Simulation summary

| Formula | Symmetry | Case | Functional | Result | experiment |
|---|---|---|---|---|---|
| SrGaSi | Pmma | 1 + 1 superlattice | revPBE+D3(BJ) | average DOS within approximately ±0.4 eV of the Fermi level 0.435 states/eV per atom | - |
| Ag$_{2}$AlGaTe$_{4}$ | #156 | (2,2) superlattice | GGA-PBEsol | average DOS within approximately ±0.4 eV of the Fermi level 0.258 states/eV per atom | - |
| A15 Mo$_{3}$Ir | - | - | GGA-PBEsol | average DOS within approximately ±0.4 eV of the Fermi level 1.129 states/eV per atom | - |
| ReMoSSeTe$_{2}$ | #156 | (1,1) superlattice | LDA | average DOS within approximately ±0.4 eV of the Fermi level 0.467 states/eV per atom | - |
| TaAlAg2 | Pccm | 2 + 2 superlattice | GGA-PBE | average DOS within approximately ±0.4 eV of the Fermi level 0.507 states/eV per atom | - |
| CoPd | #187 | - | GGA-PBE | average DOS within approximately ±0.4 eV of the Fermi level 1.164 states/eV per atom; degree of spin polarisation around E$_{F}$ -73.74 %; largest atomic spin magnetic moment 1.959 Bohr magnetons | CoPd (alloy, Fm-3m): ordered moment = 2 μB (for Co, neutron diffuse scattering) |
| Ni$_{2}$SeTe | #187 | - | r²SCAN | average DOS within approximately ±0.4 eV of the Fermi level 0.664 states/eV per atom | - |
| Li$_{2}$MgAg | #123 | (1,1) superlattice | LDA | average DOS within approximately ±0.4 eV of the Fermi level 0.352 states/eV per atom | - |